DFT results

PET-OMAD-S (machine-learned potential) run on Ta3Mo5 (I4mm) finished: volume = 16.1 Å^3/atom
vdW-DF2 run on rhombohedral Hf₂Ti₅N₇ (R3̄m) finished: density of states within about 0.4 eV of the Fermi energy = 0.414 states/eV per atom
hybrid DFT (HSE06) run on (101) tetragonal Zr₂PdZn₂ surface (P4/mbm), 10.0 Å film finished: theoretical energy gap = 0.00 eV
hybrid DFT (HSE06) run on Rb2N3I (P4/mbm), (100) surface, 12.4 Å film finished: CBM depth below vacuum = 1.14 eV
AM05 run on trigonal Sr₃NiAl₃Ge₂ (P31m), neutral Al-site vacancy, 27-atom cell, from the pure elements (remark: doubtful: it includes the strain energy of another functional's geometry) finished: ΔE_f = 1.30 eV
DFT (r2SCAN) run on rhombohedral La₂CuSi (R3m), neutral O at an interstitial site, 32-atom cell finished: greatest distance moved by any host atom = 0.356 Å
DFT-PBEsol run on MgTiF6 (R-3), Ga substituting for Ti, 1 in 4 finished: net spin magnetic moment per cell = 1 μB, maximum spin magnetic moment on a single atom = 0.128 μB
rVV10 run on Pd3Te3Se (Cm) finished: density of states within about 0.4 eV of the Fermi energy = 0.483 states/eV per atom, alloy formation enthalpy from the R3̄m parent compounds Pd₃Te₄ and Pd₃Se₄ = 4.291 meV/atom
AM05 run on hexagonal MnWN₂ (P6₃/mmc), Sb-on-W substitution, 1 in 8 (remark: doubtful) finished: net spin magnetic moment per cell = 18.59 μB
DFT (r2SCAN) run on monoclinic HfTaSe₂Te₂ (Cm) finished: density of states within about 0.2 eV of the Fermi energy = 0.434 states/eV per atom
hybrid DFT (HSE06) run on (001) monoclinic GeSi₅ surface (P2/c), 12.3 Å film, hydrogen-capped finished: theoretical energy gap = 1.76 eV
hybrid DFT (HSE06) run on monoclinic In₂Ga₃AlAs₆ (P2), neutral In-site vacancy, 24-atom cell, from the pure elements (remark: doubtful: it includes the strain energy of another functional's geometry) finished: ΔE_f = 4.10 eV
DFT (r2SCAN) run on orthorhombic Cr₂O₃ (chromium(III) oxide) (Immm), (010) facet, 5.8 Å film (remark: not the ground state) finished: CBM depth below vacuum = 3.96 eV; vs measured: Cr2O3 (R-3c): electron affinity = 3.93 eV
hybrid DFT (HSE06) run on Ba4CuZn (P4/mmm), (110) surface, 11.3 Å film finished: theoretical energy gap = 0.00 eV
LAK run on monoclinic La₄PdPS₂ (P2/m) (remark: doubtful: it includes the strain energy of another functional's geometry) finished: E_form = -1.82 eV atom⁻¹
DFT (r2SCAN) run on orthorhombic Mn₁₃Fe₃ (Amm2), Ni-on-Fe substitution (next to 2 Fe and 10 Mn), 1 in 6 (remark: doubtful: the cells may be in different spin or electronic states, so their differences needn't come from the stated change) finished: substitution energy = -0.63 eV
vdW-DF2 run on (001) monoclinic Au₆Sn₂Bi surface (C2/c), 14.0 Å film finished: density of states within about 0.2 eV of the Fermi energy = 0.357 states/eV per atom
DFT (r2SCAN) run on cubic Ra₂LuSbO₆ (Fm3̄m), neutral O self-interstitial, 30-atom cell finished: net spin magnetic moment per cell = 2 μB, maximum spin magnetic moment on a single atom = 1.238 μB
DFT (r2SCAN) run on (112̄0) trigonal La₃Te₂S surface (P3̄m1), 8.6 Å film finished: mean nearest-neighbor separation = 3.015 Å, film thickness measured between the outermost atomic centers = 7.050 Å, shortest interatomic distance d_min = 2.819 Å
DFT-PBEsol run on BeCd4SeS4 (P1) finished: E_form = -0.67 eV atom⁻¹
PBEsol+DMFT run on tetragonal iron disilicide, Sc-on-Fe substitution, 1 in 8 finished: maximum dynamically screened moment of a d shell in the paramagnetic state = 0.432 μB, max. instantaneous d moment = 1.654 μB
DFT-PBEsol run on tetragonal Ti₃TaRu₃Co (P4mm), neutral Ru-site vacancy (next to 1 Co, 5 Ru, 4 Ta and 4 Ti), 32-atom cell (remark: doubtful) finished: density of states within about 0.4 eV of the Fermi energy = 0.631 states/eV per atom, spin polarization around the Fermi energy = 0.54 %, net spin magnetic moment per cell = 0.801 μB, maximum spin magnetic moment on a single atom = 1.033 μB
hybrid DFT (HSE06) run on A15 Zr₃Au finished: theoretical energy gap = 0.00 eV; vs measured: band gap = 0 eV (a metal, no gap)
MACE-MPA-0 (machine-learned potential) run on ScCr2Ga4 (I4/mmm) finished: C44 = 56.64 GPa, Poisson's ratio (Hill) = 0.263, v_L (polycrystal) = 5.246 km/s, transverse sound velocity v_t of the polycrystalline aggregate = 2.974 km/s, Debye temperature from elastic wave velocities = 400.3 K